Computed values

Within Tersoff (force field), 4H-Ge in P6₃/mmc, No. 194 (+3% shear strain between [0001] and [11-20]) is found to have an energy relative to the unstrained structure of 3.394 meV atom⁻¹ and a σ_shear of 1.595 GPa. Within PET-OMat-S (machine-learned potential), ZrSe in P6₃/mmc, No. 194 is found to have a mean atomic volume of 20.0 Å³/atom. Within HSE06 hybrid DFT, TiMnRhGe in F-43m is found to have a heat of formation of -0.44 eV per atom. Within PET-OMat-S (machine-learned potential), Ca₂CoO₃ in Immm, No. 71 is found to have a Hill shear modulus of 64.98 GPa, an E_VRH of 164.1 GPa, a Poisson's ratio (Voigt–Reuss–Hill average) of 0.263, a speed of sound (longitudinal, polycrystalline) of 6.989 km/s, a polycrystalline transverse sound velocity of 3.965 km/s and a Debye temperature derived from elastic moduli of 565.1 K. HfTi₂Fe₃Rh₃Ga₃ in Imm2, No. 44 (on the lattice of HfTi2Fe3Co3Ga3) was studied in HSE06 hybrid DFT (remark: doubtful), where its calculated direct band gap equals 0.860 eV. Sc2ZrPd in P4/mmm was studied in DFT (PBEsol), where its elastic constant C13 equals 70.12 GPa, its elastic constant C33 equals 114.5 GPa, its elastic constant C44 equals 54.30 GPa, its Poisson's ratio (Voigt–Reuss–Hill average) equals 0.298, its speed of sound (longitudinal, polycrystalline) equals 4.998 km/s and its polycrystalline transverse sound velocity equals 2.680 km/s. SrNiSeO₆ in P312, No. 149 (on the lattice of SrNiTeO6) was studied in MACE-MPA-0+D3(BJ) (machine-learned potential), where its elastic constant C44 equals 25.58 GPa, its Poisson's ratio (Voigt–Reuss–Hill average) equals -0.049, its speed of sound (longitudinal, polycrystalline) equals 2.802 km/s, its polycrystalline transverse sound velocity equals 2.027 km/s and its Debye temperature derived from elastic moduli equals 275.0 K. Within HSE06 hybrid DFT, TaRuCoGa in P4̄2m, No. 111 (remark: doubtful: it includes the strain energy of another functional's geometry) is found to have a heat of formation of -0.58 eV per atom. ordered Cs₀.₅K₀.₅TlSe₂ in I4, No. 79 was studied in r2SCANh (remark: doubtful: it includes the strain energy of another functional's geometry), where its total energy with respect to the I422 configuration with 100% unlike-atom pairs equals -2.468 meV atom⁻¹. AuAg4 in Immm was studied in SevenNet-l3i5 (machine-learned potential), where its incompressibility equals 103 GPa. Sc₅In₄Sn in P4/mmm, No. 123 was studied in DFT (PBEsol), where its mean atomic volume equals 21.7 Å³/atom. BaAu₃Ni₂ in P6/mmm, No. 191 was studied in r2SCAN meta-GGA, where its lattice constant a equals 5.678 Å, its c lattice constant equals 4.100 Å, its ρ equals 12.27 g/cm^3 and its average nearest-neighbour interatomic distance equals 2.734 Å. SnPtS₄ in I4₁md, No. 109 was studied in PET-MAD-S 1.6 (machine-learned potential) (remark: without LO-TO splitting), where its maximum zone-center phonon frequency (no LO-TO splitting) equals 404 cm⁻¹. Cu₂CdSnSeTe₃ in Cm, No. 8 was studied in r2SCAN meta-GGA, where its heat of formation equals -0.31 eV per atom. Within PBEsol+D3, ordered Ga₀.₃₇₅Al₀.₆₂₅P₀.₁₂₅As₀.₈₇₅ in R3m, No. 160 (remark: doubtful) is found to have an average electron effective mass of 0.09 m_e. Sc₅MnPd₄ in P4/mmm, No. 123 (spins alternating (100) planes) was studied in DFT (PBEsol), where its D(E) averaged from about 0.4 eV below to about 0.4 eV above E_F equals 0.831 states/eV per atom. GaAl₅P₄As₂ in Cm, No. 8 (-1% biaxial strain in the (001) plane) was studied in r2SCAN meta-GGA, where its calculated bandgap equals 1.84 eV. Co₂PdSiO₄ in Fmm2, No. 42 (-1.5% biaxial strain in the (001) plane) was studied in HSE06 hybrid DFT, where its magnetization M equals 0.75 μB per atom. Within HSE06 hybrid DFT, Na₂BaSiSe₄ in I4̄2m, No. 121 is found to have a calculated bandgap of 3.22 eV. Within HSE06+D3(BJ), SnS2 in R-3m is found to have a calculated bandgap of 1.97 eV. In experiments on SnS2 (2H polytype, hexagonal layered, P-3m1), the band gap is 2.25 eV (single crystal, 300 K, FTIR optical absorption). Within DFT (PBEsol), kagome FeGe (+1.6% uniaxial strain along [11-20]) is found to have a lattice constant a of 4.907 Å, a c lattice constant of 3.978 Å, a ρ of 7.628 g/cm^3, an average nearest-neighbour interatomic distance of 2.447 Å, a shortest Ge–X distance (X in the first shell) of 2.444 Å and a maximum first-shell Ge–neighbour separation r_max of 2.496 Å. Experimentally, unstrained FeGe (P6/mmm) has a = 5.002, c = 4.055 Å. Cs₄RbAuO₂Te in P4/mmm, No. 123 was studied in DFT (PBEsol), where its incompressibility equals 21 GPa. Within DFT (PBEsol), MgBeHg₂Te₄ in P3m1, No. 156 is found to have a mean atomic volume of 31.2 Å³/atom. Within AM05, SiC₇ in Cm, No. 8 is found to have a heat of formation of 0.42 eV per atom.